Simulation summary

| Compound | Space group | Case | measured | Functional | Remark | Result |
|---|---|---|---|---|---|---|
| delafossite AgInO2 | R-3m | Y substituting for Ag, 1 in 16 | undoped AgInO2 (R-3m): band gap 2.0 eV | HSE06 | - | calculated width of the largest electronic gap close to E_F 1.245 eV; calculated energy separation between the highest filled and lowest empty states 0.000 eV |
| Sn5PbTe6 | C2/m, no. 12 | - | - | HSE06 | - | calculated width of the largest electronic gap close to E_F 0.352 eV; calculated energy separation between the highest filled and lowest empty states 0.352 eV |
| FeCl3 | P1 | S substituting for Cl (site 3 of 6), 1 in 24 | - | HSEsol | - | calculated width of the largest electronic gap close to E_F 1.787 eV; calculated energy separation between the highest filled and lowest empty states 1.787 eV; total spin magnetic moment of the cell 1 Bohr magnetons; largest single-site spin moment (m_max) 3.939 Bohr magnetons |
| Bi2SbGaTe6 | - | As substitutional on Te (site 5 of 6) in a sheet, on 1 of 12 sublattice sites | - | r²SCAN+SOC | doubtful: the cells may differ in a second way, such as a distortion that only some of them made, so their differences needn't come from the stated change | calculated width of the largest electronic gap close to E_F 0.554 eV |
| LiLa2FeO6 | R-3 | - | - | HSE06 | not the ground state | calculated width of the largest electronic gap close to E_F 2.417 eV; calculated energy separation between the highest filled and lowest empty states 2.417 eV; largest single-site spin moment (m_max) 2.793 Bohr magnetons |
| orthorhombic ZnSiN2 | - | Co substitutional on Zn, on 1 of 8 sublattice sites | - | HISS | - | calculated width of the largest electronic gap close to E_F 5.383 eV; calculated energy separation between the highest filled and lowest empty states 5.383 eV; total spin magnetic moment of the cell 3 Bohr magnetons; largest single-site spin moment (m_max) 2.587 Bohr magnetons |
| Al2InN3 | R3, no. 146 | neutral Al vacancy (site 2 of 2), 24 atoms/cell | - | BLYP | - | calculated width of the largest electronic gap close to E_F 0.975 eV; calculated energy separation between the highest filled and lowest empty states 0.136 eV |
| ThSrK2Se4 | P2/m, no. 10 | neutral O interstitial, 32 atoms/cell | - | HSE06 | - | calculated width of the largest electronic gap close to E_F 2.900 eV; calculated energy separation between the highest filled and lowest empty states 2.900 eV |
| AlCuSSe | I2_12_12_1, no. 24 | Ge substitutional on Al, on 1 of 8 sublattice sites | - | r²SCAN+rVV10 | - | calculated width of the largest electronic gap close to E_F 0.748 eV; calculated energy separation between the highest filled and lowest empty states 0.000 eV |
| BaNi2As2O8 | R-3 | In substituting for Ni, 1 in 8 | - | HSE06 | doubtful: the moment doesn't fit the electron count, so bands are partly filled on this k-mesh | calculated width of the largest electronic gap close to E_F 4.215 eV; calculated energy separation between the highest filled and lowest empty states 0.000 eV; total spin magnetic moment of the cell 13.25 Bohr magnetons; largest single-site spin moment (m_max) 1.751 Bohr magnetons |
| Cs2TeI6 | Fm-3m, no. 225 | Br substitutional on I, on 1 of 24 sublattice sites | undoped Cs2TeI6 (Fm-3m): optical gap 1.52 eV (optical) | r2SCAN | - | calculated width of the largest electronic gap close to E_F 1.585 eV; calculated energy separation between the highest filled and lowest empty states 1.585 eV |
| AuKRbSb | P2_1/m, no. 11 | - | - | r²SCAN+D4 | - | calculated width of the largest electronic gap close to E_F 1.192 eV; calculated energy separation between the highest filled and lowest empty states 1.192 eV |
| Rh3La7 | P6_3mc, no. 186 | - | band gap 0 eV (D10_2, a metal, no gap) | PBE0 | doubtful | calculated width of the largest electronic gap close to E_F 0.614 eV; calculated energy separation between the highest filled and lowest empty states 0.614 eV |
| delafossite CuAlO2 | R-3m | Ag substituting for Cu, 1 in 16 | - | AM05 | - | calculated width of the largest electronic gap close to E_F 1.920 eV; calculated energy separation between the highest filled and lowest empty states 1.920 eV |
| SnTl2MgS4 | I-42m, no. 121 | - | - | HSE06 | - | calculated width of the largest electronic gap close to E_F 1.471 eV; calculated energy separation between the highest filled and lowest empty states 1.471 eV |
| Ga3Al5P5As3 | Cm | - | - | PBEsol | - | calculated width of the largest electronic gap close to E_F 1.277 eV; calculated energy separation between the highest filled and lowest empty states 1.277 eV |
| monoclinic wolframite-type WCuO4 | - | - | WCuO4 (triclinic, wolframite-related, P-1): band gap 2.3 eV (300 K, optical absorption) | HSE06 | not the ground state; doubtful | calculated width of the largest electronic gap close to E_F 3.069 eV |
| Cu4PdU | F-43m, no. 216 | - | - | HSE06 | - | calculated width of the largest electronic gap close to E_F 0.461 eV; calculated energy separation between the highest filled and lowest empty states 0.461 eV |
| AlBr4 | P-1, no. 2 | Cl substitutional on Br (site 2 of 4), 2.5% Cl substitution | - | vdW-DF-cx | - | calculated width of the largest electronic gap close to E_F 1.832 eV; calculated energy separation between the highest filled and lowest empty states 1.832 eV |
| RbCl2F | Cm | S substituting for F, 1 in 9 | - | vdW-DF-C09 | - | calculated width of the largest electronic gap close to E_F 1.743 eV; calculated energy separation between the highest filled and lowest empty states 0.102 eV |
| ZnCd6MgSe8 | P-42m, no. 111 | neutral Cd vacancy (site 2 of 3), 32 atoms/cell | - | DSH | doubtful: the run may have ended in a false, metastable or unconverged electronic or spin state | calculated width of the largest electronic gap close to E_F 1.548 eV; calculated energy separation between the highest filled and lowest empty states 0.000 eV; total spin magnetic moment of the cell 0.250 Bohr magnetons; largest single-site spin moment (m_max) 0.127 Bohr magnetons |
| B4P2AsSb | Pmm2, no. 25 | neutral B vacancy (next to 2 As and 2 P), 32 atoms/cell | - | r2SCAN | doubtful: the moment doesn't fit the electron count, so bands are partly filled on this k-mesh | calculated width of the largest electronic gap close to E_F 0.360 eV; calculated energy separation between the highest filled and lowest empty states 0.000 eV |
| hexagonal perovskite NiBaO3 | - | Ir substitutional on Ni, on 1 of 6 sublattice sites | - | HSE06 | - | calculated width of the largest electronic gap close to E_F 1.822 eV; calculated energy separation between the highest filled and lowest empty states 1.822 eV; total spin magnetic moment of the cell 1 Bohr magnetons; largest single-site spin moment (m_max) 0.723 Bohr magnetons |
| BiK3As6Se12 | P-3, no. 147 | - | - | r²SCAN+D3(BJ)-ATM | - | calculated width of the largest electronic gap close to E_F 1.782 eV; calculated energy separation between the highest filled and lowest empty states 1.782 eV |